Simulation summary

CsAgRuBr5Cl [P1]; DFT (r2SCAN); magnetic moment: 0.2 Bohr magnetons per atom
CoNi3Cu2, (0001)-oriented film, ca. 12 Å thick, outermost nickel exchanged for ruthenium; DFT (PBEsol); magnetic moment: 0.5 Bohr magnetons per atom
Ta2Fe3Ga [P63/mmc]; HSEsol; magnetic moment: 1.0 Bohr magnetons per atom
Cs2Rh2NiS4, (110)-oriented film, roughly 8 angstroms thick, using the ordered phase's crystallographic axes, outermost sulfur atoms replaced by tellurium; DFT (r2SCAN); magnetic moment: 0.2 Bohr magnetons per atom
Ba3Ru2O8 [R-3m]; DFT (r2SCAN); magnetic moment: 0.2 Bohr magnetons per atom
Ti2TaFe [I4/mmm]; MS-PBEl; magnetic moment: 0.1 Bohr magnetons per atom
Pd7Ni5, (100) film, about 11 Å thick, with Cu for the outermost Ni; DFT (r2SCAN); magnetic moment: 0.5 Bohr magnetons per atom
SrCo2Ga2 [I4/mmm], (100) surface, 8.3 Å film; DFT (r2SCAN); magnetic moment: 0.5 Bohr magnetons per atom
IrCoCuAl, (110) film, about 8 Å thick, with Ru for the outermost Al; DFT (r2SCAN) (remark: doubtful: the cell isn't fully relaxed); magnetic moment: 0.7 Bohr magnetons per atom
ScVO3 [R3c]; r²SCAN-L; magnetic moment: 0.4 Bohr magnetons per atom
FeIr2 [P-3m1]; MGGAC; magnetic moment: 1.0 Bohr magnetons per atom
BaNiO2, (100)-oriented film, ca. 14 Å thick, outermost oxygen exchanged for selenium; hybrid DFT (HSE06); magnetic moment: 0.0 Bohr magnetons per atom
(11-20) TlCdCrCl6 surface [P312], 13.0 Å thick film; DFT (r2SCAN); magnetic moment: 0.3 Bohr magnetons per atom
CdMn2Br6 [P-31m], atomically thin sheet, thickness 1 layer; LAK; magnetic moment: 1.1 Bohr magnetons per atom
(101) Zr5MnSb2 surface [I4/mcm], 12.2 Å thick film; DFT (PBEsol); magnetic moment: 0.1 Bohr magnetons per atom
(110) Ba2HoTaO6 surface [Fm-3m], 5.9 Å thick film; hybrid DFT (HSE06); magnetic moment: 0.4 Bohr magnetons per atom
(100) Nb2Fe surface [I4/mmm], 4.7 Å thick film; r²SCAN+rVV10; magnetic moment: 0.7 Bohr magnetons per atom
(010) Cs2K2OsO4 surface [C2/m], 12.8 Å thick film; hybrid DFT (HSE06); magnetic moment: 0.2 Bohr magnetons per atom
(010) Co6Ga5Ge surface [Cmmm], 6.0 Å thick film; hybrid DFT (HSE06) (remark: doubtful); magnetic moment: 0.8 Bohr magnetons per atom
LaPt, (110) film, about 13 Å thick, with Gd for the outermost La; DFT (PBEsol); magnetic moment: 1.2 Bohr magnetons per atom
(110) MoMnAs surface [F-43m], 9.9 Å thick film; r²SCAN+rVV10 (remark: doubtful); magnetic moment: 0.3 Bohr magnetons per atom
FePt2Au [P4/mmm]; DFT (PBEsol); magnetic moment: 0.9 Bohr magnetons per atom
(10-10) Fe2Co2PtNi surface [P-3m1], 7.0 Å thick film; DFT (r2SCAN) (remark: doubtful: the cells may differ in a second way, such as a distortion that only some of them made, so their differences needn't come from the stated change); magnetic moment: 1.8 Bohr magnetons per atom
(100) CrAs2 surface [C2/m], 7.6 Å thick film; DFT (LDA); magnetic moment: 0.3 Bohr magnetons per atom
Fe13SnGe2 [P4/mmm]; SCAN+rVV10; magnetic moment: 2.1 Bohr magnetons per atom
inverse Heusler Fe2NiGa; DFT (PBEsol); magnetic moment: 1.2 Bohr magnetons per atom; vs measured: saturation moment per atom 1.222 μB (inverse Heusler, Hg2CuTi type, SQUID magnetometry)
CoFe [Pm-3m]; hybrid DFT (HSE06); magnetic moment: 2.5 Bohr magnetons per atom; vs measured: saturation moment per atom 2.35 μB (CuZn type, 0 K, ordered state)
(110) CoNi2Cu surface [P4/mmm], 3.5 Å thick film; DFT (r2SCAN); magnetic moment: 0.8 Bohr magnetons per atom
WCo2 [Fd-3m]; DFT (PBEsol); magnetic moment: 0.1 Bohr magnetons per atom
TiNb5W2Co4 [I4/mmm]; DFT (r2SCAN); magnetic moment: 0.5 Bohr magnetons per atom
(010) V2Se3 surface [P-1], 13.2 Å thick film; HSEsol (remark: not the ground state); magnetic moment: 0.8 Bohr magnetons per atom
U2AsN2 [P-3m1]; hybrid DFT (HSE06); magnetic moment: 0.6 Bohr magnetons per atom